DFT results

## Pb2NbSnO6 (space group Pmm2)
DFT (PBEsol) results
density of states within about 0.2 eV of the Fermi level: 0.260 states/eV per atom

## Mn2Sr2O5 (space group P4/mmm, no. 123), relaxed from Cmmm
DFT-LDA results
remark: not the ground state; doubtful: it includes the strain energy of another functional's geometry
energy relative to the Pbam structure: 7.48 meV/atom

## GaCuSSe (space group Pmm2, no. 25), under biaxial strain of -2% in the (001) plane
DFT (PBE) results
energy relative to the unstrained cell: 4.797 meV/atom
mean in-plane stress, positive in tension: -1.818 GPa

## Hf2SrBaO6 (space group Fm-3m, no. 225), same cell size and shape as BaSrTi2O6
DFT (PBEsol) results
mean distance to the nearest neighbour: 2.134 Å
mean distance from the Hf site to its 6 nearest neighbours: 1.971 Å

## CsCl-type PdMg (space group Pm-3m, no. 221)
DFT-LDA results
volume: 15.0 Å³/atom
expt.: volume 15.19 Å³/atom (diffraction)

## AgLiCSe3 (space group Cc, no. 9)
DFT (PBEsol) results
shortest distance from Li to its first shell of neighbours: 2.611 Å
longest distance from Li to its first shell of neighbours: 3.061 Å

## GaSb3Se2Te4 (space group Pm, no. 6)
PBE+D3(BJ) results
computed band gap: 0.00 eV

## MoTe2, atomically thin sheet, uniaxial ΔL/L_0 = +0.75% along the in-plane direction orthogonal to a shortest lattice vector
DFT (PBEsol) results
work function: 4.54 eV